Task: estimate the HSE06@PBE result for Cd3F2Br2Cl2 (space group Fmmm).
Answer: theoretical band gap Eg 3.31 eV

Task: estimate the LDA result for NaCl-type lanthanum monotelluride.
Answer: theoretical band gap Eg 0.00 eV
Experimentally, LaTe (Fm-3m) has a band gap of 0 eV (NaCl type, a metal, no gap).

Q: What does HSE06@PBE give for MgSnPb3Se3Te2 (space group Cm)?
A: The theoretical band gap Eg is 0.77 eV.

Q: What does HSEsol give for FeSi-type ruthenium monosilicide (001) (film thickness 9.4 Å)?
A: The theoretical band gap Eg is 0.00 eV.
Experiment gives bulk RuSi (P213) a band gap of 0.31 eV (activated resistivity).

Q: What does HSE06@PBE give for the (110) surface of BNbO4 (space group I41/amd) (8.7 Å film)?
A: The theoretical band gap Eg is 4.86 eV.

Q: What does HSE06@PBE give for wurtzite aluminum nitride?
A: The theoretical band gap Eg is 5.47 eV.
When AlN (P63mc) is measured, the band gap is 6.1 eV.

Q: What does PBE give for the (100) surface of Pt3Se4Te2 (space group C2/m) (10.1 Å film)?
A: The theoretical band gap Eg is 0.00 eV.

Task: estimate the r2SCAN result for hexagonal sodium antimonide (0001) (space group P6_3/mmc) (film thickness 14.2 Å).
Answer: theoretical band gap Eg 1.04 eV
Experimentally, Na3Sb (hexagonal, Na3As type, P63/mmc) has a band gap of 1.1 eV (n-type).